1. Li3Ba2MgSb4 (P-4m2, tetragonal): r²SCAN+rVV10 volume 26.7 Å³ per atom
2. α-BaZn2As2 (Pnma, orthorhombic): r2SCAN volume 23.2 Å³ per atom; vs observed: volume 23.19 Å³/atom (diffraction)
3. CaZrSi2O7 (C2): HSEsol volume 12.2 Å³ per atom; vs observed: volume 12.38 Å³/atom (diffraction)
4. MgHg4Te5 (I-4): r2SCAN volume 35.0 Å³ per atom
5. AuAs2 (C2/c, monoclinic): r2SCAN volume 21.9 Å³ per atom
6. CO2 (carbon dioxide) (R-3c, rhombohedral): r²SCAN+rVV10 volume 13.5 Å³ per atom; vs observed: CO2 (Pa-3): volume 14.82 Å³/atom (150 K, diffraction)
7. KCePd6Se8 (Pm-3, cubic): r2SCAN volume 21.8 Å³ per atom
8. Hg3BeS4 (I-42m, tetragonal): r²SCAN+rVV10 volume 22.1 Å³ per atom
9. Ag2HgGeS4 (I-42m, tetragonal): r2SCAN volume 23.1 Å³ per atom
10. Ta54N (P-4m2), no spin: r2SCAN volume 17.9 Å³ per atom
11. ZrAl3-type Pd3Tl: r2SCAN volume 16.6 Å³ per atom
12. Sc8C3N (R-3m, rhombohedral): r2SCAN volume 17.2 Å³ per atom
13. ScIn15Te8Se16 (Cm, monoclinic): HSEsol volume 34.0 Å³ per atom
14. Gd4Mg3Co2 (P2/m): r2SCAN volume 24.8 Å³ per atom
15. Y7Cu16IrO32 (C2): r²SCAN+U volume 10.8 Å³ per atom
16. pyrochlore Mn2In2O7: r2SCAN volume 10.4 Å³ per atom
17. CeRuAsN (P4/nmm, tetragonal): r2SCAN volume 17.1 Å³ per atom
18. ScZr2Te4 (C2/m, monoclinic): r2SCAN volume 28.0 Å³ per atom
19. BaPb3O4 (P-62c, hexagonal): r2SCAN volume 21.0 Å³ per atom
20. Gd2SbO2 (I4/mmm): r2SCAN volume 20.2 Å³ per atom
21. Pb8Zr5Ti3O24 (I4mm, tetragonal), spin-paired calculation: r²SCANh volume 13.8 Å³ per atom
22. Gd8Nb7O28(PO4) (C2, monoclinic): r2SCAN volume 12.6 Å³ per atom
23. Sc2C (discandium carbide) (R-3m, rhombohedral), spin-paired calculation: r2SCAN volume 17.7 Å³ per atom
24. CaMg5O6 (C2/m, monoclinic): r2SCAN volume 10.0 Å³ per atom